DFT results

PET-MAD-S 1.6 (machine-learned potential) predicts that Ba8Sb3P (Amm2, #38) has an average volume per atom of 41 Å^3/atom.
PBEsol gives Ti3W5 (Im-3m, #229) an average volume per atom of 16 Å^3/atom.
SOGGA gives Mg2Hg2Se3Te (R3m, #160) an average volume per atom of 29 Å^3/atom.
vdW-DF2 predicts that Zn2SnO4 (Pbam) has an average volume per atom of 13 Å^3/atom.
HSE03 gives GdSnAl3 (I4mm, #107) an average volume per atom of 22 Å^3/atom.
SCAN predicts that L12 ZrRh3 (Pm-3m) (+1.2% biaxial strain in the (111) plane) has an average volume per atom of 15 Å^3/atom. Experimentally, unstrained ZrRh3 (Pm-3m) has a volume of 15.14 Å³/atom (diffraction).
r2SCAN predicts that CuSnBi (F-43m, #216) (under an applied pressure of 3 GPa) has an average volume per atom of 23 Å^3/atom.
r2SCAN gives β-tin (-2.4% uniaxial deformation along [100]) an average volume per atom of 27 Å^3/atom. Measurements on unstrained Sn (I41/amd) find a volume of 27.05 Å³/atom (diffraction).